crystal  space group  experimental value  method  result
CdSbS₂Cl  Pnma, no. 62  -  r²SCAN+rVV10  shear modulus 20 GPa; Young's modulus 52 GPa
B2 HfRu  -  -  DFT (r2SCAN)  phonon-limited resistivity at 300 K along the best direction in r2SCAN 5.57 μΩ cm; ratio of the highest to the lowest resistivity by direction in r2SCAN 1.00; phonon-limited resistivity at 77 K by Ziman's formula in r2SCAN 0.76 μΩ cm; rise of the phonon-limited resistivity with temperature at 300 K in r2SCAN 0.368 % per K; Drude lifetime of the electrons at 300 K in r2SCAN 50.2 fs; plasma energy in r2SCAN 4.18 eV
CaCu5-type lanthanum pentanickel  -  volume 14.46 Å³/atom (diffraction)  DFT (r2SCAN)  volume 14.0 Å³/atom
NH4Cu(HSeO3)2Cl  Pnma  -  r²SCAN+U  density 3.14 g/cm³; energy above competing phases 45 meV/atom